Calculated properties

| Crystal | Symmetry | Case | Functional | Remark | Mean atomic volume [Å3/atom] | observed |
|---|---|---|---|---|---|---|
| Co2PtTiGe | Amm2 | at 6 GPa | MACE-MPA-0 (machine-learned potential) | doubtful: it relaxed to a cell whose proportions differ from the given one's by over 8% | 14.6 | - |
| M-type GdTaO4 | C2/c | - | PBEsol | - | 12.4 | GdTaO4 (P2/c): volume = 12.61 Å³/atom (diffraction) |